Computed values

Q: What does SCAN+rVV10 give for Al2SiO5 (Cmcm, no. 63)?
A: The cell volume per atom is 9.1 A^3/atom.
When Al2SiO5 (P-1) is measured, the volume is 9.19 Å³/atom (diffraction).

Task: estimate the DFT-r2SCAN result for Hf4Co2Cu (R-3m) (+2.4% uniaxial strain along [0001]).
Answer: cell volume per atom 17.4 A^3/atom

Task: estimate the DFT (LDA) result for ordered Cd0.5Zn0.5Se0.5Te0.5 (Pmm2, no. 25).
Answer: cell volume per atom 27.4 A^3/atom

Task: estimate the DFT-r2SCAN result for Hf2ZrTiO8 (C2/m) (+1.5% biaxial strain in the (001) plane).
Answer: cell volume per atom 12.1 A^3/atom

Task: estimate the DFT-HSE06 result for Sc2ZnAl (P4/mmm).
Answer: cell volume per atom 19.0 A^3/atom

Q: What does DFT-PBEsol give for NiFe2Mn (P4/mmm, no. 123) (remark: doubtful)?
A: The cell volume per atom is 10.5 A^3/atom.

Task: estimate the DFT-PBEsol result for Hf2PbSrO6 (Imm2, no. 44) (+0.75% biaxial strain parallel to (100)).
Answer: cell volume per atom 13.7 A^3/atom

Q: What does DFT-PBEsol give for ordered Ga0.6In0.4P0.4Sb0.6 (I-4m2, no. 119)?
A: The cell volume per atom is 27.2 A^3/atom.

Task: estimate the DFT-HSE06 result for ordered Cs0.5Rb0.5Ag3Te2 (C2/m, no. 12) (ε_[001] = -0.8%, uniaxial).
Answer: cell volume per atom 39.8 A^3/atom

Q: What does r2SCAN+D3(BJ) give for C3Se8 (P-1, no. 2)?
A: The cell volume per atom is 23.8 A^3/atom.

Task: estimate the GAM result for RuZrSi (Pnma, no. 62).
Answer: cell volume per atom 15.6 A^3/atom
Experiment gives RuZrSi (P-62m) a volume of 15.78 Å³/atom (diffraction).

Task: estimate the HSE12 result for AlIrFe6 (R-3m, no. 166).
Answer: cell volume per atom 13.1 A^3/atom

Task: estimate the DFT-HSE06 result for Rh4MoTi5 (P4/mmm, no. 123).
Answer: cell volume per atom 14.8 A^3/atom

Task: estimate the PET-MAD-S 1.6 (machine-learned potential) result for NbBi2LiO6 (R3, no. 146) (R3 chemical order, 50% hetero-pairs).
Answer: cell volume per atom 13.0 A^3/atom

Q: What does r2SCAN+rVV10 give for CH8N4O4S (P-1) (at 0.5 GPa)?
A: The cell volume per atom is 8.2 A^3/atom.

Q: What does DFT-r2SCAN give for HgCd5O6 (C2/m, no. 12)?
A: The cell volume per atom is 13.4 A^3/atom.

Q: What does MACE-MPA-0 (machine-learned potential) give for ordered In0.8Ga0.2N (I4/m, no. 87) (ε_[100] = -1.6%, uniaxial)?
A: The cell volume per atom is 12.3 A^3/atom.

Task: estimate the PET-MAD-S 1.6 (machine-learned potential) result for K2TeCl4Br2 (I4/mmm, no. 139).
Answer: cell volume per atom 30.9 A^3/atom

Q: What does DFT-PBEsol give for Al3NiLa3Ge2 (P-62m, no. 189)?
A: The cell volume per atom is 21.5 A^3/atom.

Task: estimate the rev-vdW-DF2 result for Mn2CAs2O2 (C2/m, no. 12).
Answer: cell volume per atom 16.2 A^3/atom

Q: What does vdW-DF give for CS2 (P42/mnm, no. 136) (+2.25% biaxial strain parallel to (001))?
A: The cell volume per atom is 27.6 A^3/atom.

Q: What does DFT (LDA) give for Ru2TiTa (P4/mmm, no. 123)?
A: The cell volume per atom is 14.6 A^3/atom.

Q: What does OFR2 give for Au2PtSc3 (P4/mmm, no. 123)?
A: The cell volume per atom is 18.5 A^3/atom.

Q: What does MS1 give for ZrPo (P63/mmc, no. 194)?
A: The cell volume per atom is 25.4 A^3/atom.
In the lab, it shows a volume of 24.30 Å³/atom (diffraction).